beta-tin Si in I41/amd, In substituting for Si, 6.25% In
functional: DFT (PBEsol)
remark: doubtful
density of states N(E) averaged over approximately EF ± 0.4 eV: 0.335 states/eV per atom

YFeNiPt3 in P-6m2
functional: DFT (PBEsol)
magnetic moment per atom: 0.5 μB per atom

Zr2IrPdNi4Si8 in Pm
functional: SCAN
remark: doubtful: it includes the strain energy of another functional's geometry
formation energy per atom: -0.5 eV atom⁻¹

ilmenite NiTiO3 in R-3, (0001) facet, 13.6-Å-thick slab
functional: DFT (PBEsol)
remark: not the ground state
average nearest-neighbor distance ⟨dNN⟩: 1.882 Å
separation of the film's two opposite outermost atomic planes: 11.44 Å
shortest interatomic distance d_min: 1.786 Å

NbW2 in Fmmm, (010) facet, 6.8-Å-thick slab
functional: PET-OMat-S (machine-learned potential)
surface energy σ: 2.9 J/m2

ilmenite LiNbO3
functional: SevenNet-0+D3(BJ) (machine-learned potential)
formation energy per atom: -2.5 eV atom⁻¹
measured: LiNbO3 (hexagonal, R3c): formation enthalpy -1365.2 kJ/mol (298 K)

Al2InB3As6 in Cm
functional: r2SCAN meta-GGA
mass per unit volume: 4.724 g/cm3
average nearest-neighbor distance ⟨dNN⟩: 2.195 Å
cell length a: 6.476 Å
b-axis length: 11.22 Å
c-axis length: 6.656 Å
angle β between the conventional lattice vectors a and c: 108.9 °

Ti3Pt3GeSi2 in P3, Zr dopant on a Ti site (Zr_Ti), sublattice concentration 1/9
functional: DFT (PBE)
cell length a: 6.523 Å
c-axis length: 3.793 Å
mean dopant–neighbour distance over the 15 closest atoms: 3.027 Å
change in average atomic volume: 1.205 %

GeSiO3, 2D form
functional: rVV10
ionisation energy: 6.0 eV

La2YNbO7 in Ama2
functional: DFT (PBEsol)
remark: doubtful: it includes the strain energy of another functional's geometry
ΔH_mix relative to La3NbO7 (Cmcm) and Y3NbO7 (Cmcm): -13.89 meV per atom

CoPd2NiGe4 in Pm, Ga substituting for Ge (site 1 of 4), 25% Ga
functional: r2SCAN meta-GGA
density of states N(E) averaged over approximately EF ± 0.4 eV: 0.361 states/eV per atom

CuTe2Br in P21/c
functional: DFT (PBE)
V/N: 32 A^3/atom
measured: volume 28.44 Å³/atom (diffraction)

BaSrCoNiO5 in Pmmm
functional: TPSS
density of states N(E) averaged over approximately EF ± 0.4 eV: 0.639 states/eV per atom
near-EF spin polarization: -77.30 %
highest spin moment of any atom: 2.417 μ_B

ordered Mg0.5Zn0.5O, slab model of the (110) surface, roughly 8 Å in thickness, a {100} face of the cubic parent, outermost zinc substituted with tin
functional: DFT (PBEsol)
average nearest-neighbor distance ⟨dNN⟩: 2.105 Å
height difference Δz between the highest and lowest atoms: 8.297 Å
nearest-neighbor distance between a substituted site and the rest of the film: 2.291 Å

Hf3S4Se2, neutral vacancy on the Se sublattice (V_Se) in a sheet, vs. pure elements, 27 atoms/cell
functional: PET-OMat-S (machine-learned potential)
defect formation energy: 3.0 eV

In4GaAlN6 in P3m1
functional: DFT-LDA
formation energy per atom: -0.5 eV atom⁻¹

Ag4Ga4S6TeSe in P1
functional: PBEsol+D3(BJ)
remark: doubtful: it includes the strain energy of another functional's geometry
ΔH_mix relative to Ag2Ga2S3Se (C2) and Ag2Ga2S3Te (C2): 1.990 meV per atom

cubic SrF2 in Fm-3m, (110) facet, 14.3-Å-thick slab
functional: DFT (PBEsol)
calculated smallest valence-to-conduction band gap at the same k-point: 5.636 eV

SnZnSeTe in R3m, Bi dopant on a Sn site (Bi_Sn), sublattice concentration 1/7
functional: DFT (PBEsol)
cell length a: 4.084 Å
mean dopant–neighbour distance over the 3 closest atoms: 3.016 Å

α-GeSe
functional: rVV10
remark: doubtful
electron effective mass: 0.26 m_e

W3MoS6Se2 in Cm, 2D form, 1-layer-thick film
functional: HSE03
remark: doubtful
electron affinity (EA): 4.0 eV

PdSe2 in Pa-3, (001) surface, 12.2 Å film
functional: RPBE
work function: 4.7 eV
measured: PdSe2 (puckered pentagonal layered, Pbca): work function 4.88 eV (film, 20 layers, Kelvin probe force microscopy)

epsilon-GaSe, 2D form, 4 ML
functional: PBE+D3
electron affinity (EA): 4.2 eV
measured: GaSe (phase not stated): electron affinity 3.35 eV

GaS in R-3m, 2D form, 1-layer-thick film
functional: r2SCAN meta-GGA
ionisation energy: 6.5 eV
measured: GaS (P63/mmc): ionisation energy 6.5 eV (ultraviolet photoemission in ultrahigh vacuum)